Formula & Space group & Case & expt. & Method & Remark & Result \\
\hline
monoclinic MoReSe4 & Cm & two-dimensional (2D) nanosheet, 1 layer & - & PBE+D3(BJ) & - & cleavage energy Ecl 0.58 J m⁻² \\
tetragonal ordered Mg0.5Cd0.5Te(110) slab & I-42d & 6.9 Å film & - & optB88-vdW & - & ionization potential 5.60 eV \\
monoclinic ordered PbSe0.75Te0.25 & C2/m & - & - & PBEsol & - & a-axis lattice constant 14.50 Å; unit-cell edge length b 4.371 Å; unit-cell edge length c 7.562 Å; density 8.395 g/cm3; average nearest-neighbor distance 3.072 Å; conventional-cell β 99.95 deg \\
TaRuCo2 & P4/mmm & - & - & PBEsol & - & mean density of states in a window of roughly ±0.4 eV centred on EF 1.057 states/eV per atom \\
orthorhombic Mg2PtO4 & Imma & neutral vacant magnesium site (Va_Mg) (4-fold site), 28-atom cell & - & vdW-DF & doubtful: the moment doesn't fit the electron count, so bands are partly filled on this k-mesh & total spin moment per cell 1.177 μB; maximum local spin moment 0.361 μB \\
zinc-blende aluminum arsenide(110) slab & F-43m & 6.0 Å film & - & PET-MAD-S 1.6 (machine-learned potential) & - & surface energy 0.88 J m⁻² \\
orthorhombic ordered Ge0.3Si0.7 & Imm2 & - & Ge0.3Si0.7 (alloy, amorphous): optical gap = 1.5 eV (film, hydrogenated (a-SiGe:H), Tauc plot) & LDA & - & calculated largest Eg near the Fermi energy 0.399 eV; calculated energy of the lowest unoccupied state relative to the highest occupied state 0.399 eV \\
SnGe3 & Pmn21 & (100) surface, 8.4 Å film, hydrogen-capped & - & PET-OMat-S (machine-learned potential) & - & surface energy referenced to the bulk and molecular H2 0.284 J m⁻² \\
orthorhombic AlGa3P3As & Amm2 & - & - & PBE & - & E_mix (ref. Ga4P3As and Al4P3As, both Amm2) -2.769 meV atom⁻¹ \\
tetragonal LiFeP & P4/nmm & neutral vacant phosphorus site (Va_P), 24-atom cell & - & r2SCAN & doubtful & spin polarisation in the vicinity of the Fermi level -1.23 %; total spin moment per cell 4.579 μB; maximum local spin moment 2.297 μB \\
tetragonal ordered Hf0.5Zr0.5O2 & P-4m2 & neutral vacant zirconium site (Va_Zr), 24-atom cell & - & HSE06@PBE & - & calculated largest Eg near the Fermi energy 2.903 eV; calculated energy of the lowest unoccupied state relative to the highest occupied state 1.909 eV; total spin moment per cell 4 μB; maximum local spin moment 0.435 μB \\
orthorhombic TiMo3N2(010) slab & Imm2 & 6.3 Å film & - & PBEsol & - & average nearest-neighbor distance 2.031 Å; geometric slab thickness excluding atomic radii 4.500 Å; shortest interatomic distance 1.972 Å \\
tetragonal LaRu2As2 & I4/mmm & neutral vacant lanthanum site (Va_La), 25-atom cell, from the pure elements & - & r2SCAN & - & formation enthalpy 3.54 eV \\
cubic SrTiO3 & Pm-3m & neutral Sr vacancy, 40-atom cell & - & PBE & - & total spin moment per cell 0.091 μB; maximum local spin moment 0.004 μB \\
tetragonal IrCoAl2 & P4/mmm & gold dopant on a cobalt site (Au_Co), 12.5% Au & - & PBEsol & - & mean density of states in a window of roughly ±0.4 eV centred on EF 0.376 states/eV per atom; spin polarisation in the vicinity of the Fermi level 4.01 %; total spin moment per cell 1.206 μB; maximum local spin moment 0.288 μB \\
TiTaSi2 & P-6m2 & (010) surface, 4.4 Å film & - & PBEsol & - & average nearest-neighbor distance 2.554 Å; geometric slab thickness excluding atomic radii 2.582 Å; shortest interatomic distance 2.518 Å \\
cubic HfCo2 & Fd-3m & - & - & RPBE & doubtful & spin polarisation in the vicinity of the Fermi level -13.94 %; maximum local spin moment 0.291 μB \\
cubic NbFeP & F-43m & tellurium dopant on a phosphorus site (Te_P), 12.5% Te & - & r2SCAN & - & a-axis lattice constant 5.583 Å; mean dopant-site bond length (CN = 4) 2.473 Å; relative variation of the volume per atom 3.081 % \\
cubic TiCo(110) slab & Pm-3m & 10.4 Å film & - & LDA & doubtful & magnetic moment per atom 0.00 Bohr magnetons per atom \\
rhombohedral indium monoselenide & R3m & two-dimensional (2D) nanosheet, 2 layers & InSe (layered, R3m): electron affinity = 4.45 eV (few layers) & rSCAN & - & electron affinity χ 4.50 eV \\
tetragonal scheelite BiVO4 & I41/a & - & BiVO4 (Pbcn): volume = 13.51 Å³/atom (diffraction) & MACE-MPA-0 (machine-learned potential) & - & average volume per atom 13.1 Å³ per atom \\
trigonal PbSb4Te7 & P-3m1 & neutral antimony-on-tellurium antisite defect (Sb_Te) (site 1 of 4), 36-atom cell & - & rVV10 & - & mean outward displacement of first-shell atoms from the defect site -0.111 Å; largest displacement of a host atom 0.115 Å \\
monoclinic zinc tungstate(001) slab & P2/c & 5.0 Å film & - & PBE & - & electron affinity χ 3.99 eV \\
monoclinic BiSbSTe2 & Cm & - & - & r2SCAN & - & mean nearest-neighbour (NN) distance of sulfur for a coordination number of 3 2.810 Å \\
rhombohedral manganese selenide & R-3m & phosphorus dopant on a selenium site (P_Se), 1 in 14 & - & rSCAN & doubtful: it includes the strain energy of another functional's geometry & substitution energy E_sub 2.06 eV \\
hcp cadmium(10-10) slab & - & 10.2 Å film & Cd (phase not stated): mean surface energy = 0.67 J/m² (573 K) & r2SCAN+rVV10 & doubtful: it includes the strain energy of another functional's geometry & surface energy 0.61 J m⁻² \\
2H-tungsten ditelluride & - & two-dimensional (2D) nanosheet, 2 layers & - & PBE0@PBE & - & ionization potential 5.16 eV \\
trigonal lithium niobate(11-20) slab & - & 5.2 Å film & - & LDA & doubtful: it includes the strain energy of another functional's geometry & surface energy 1.33 J m⁻² \\
trigonal In4PAs2Sb & P3m1 & neutral vacant indium site (Va_In) (next to 3 As and 1 Sb), 32-atom cell, from the pure elements & - & PBE & doubtful: it includes the strain energy of another functional's geometry & formation enthalpy 2.20 eV \\
molybdenum(VI) oxide-II & P2_1/m & two-dimensional (2D) nanosheet, 1 layer & bulk MoO3 (Pnma): band gap = 2.9 eV & HSE06@PBE & - & calculated band-gap energy 3.23 eV \\
NiSO & R3m & sheet, 2 layers & - & PBE+D2 & doubtful & electron work function 5.39 eV \\
chalcopyrite silver aluminium sulfide(110) slab & I-42d & 6.0 Å film & - & PBEsol & - & surface energy 0.52 J m⁻² \\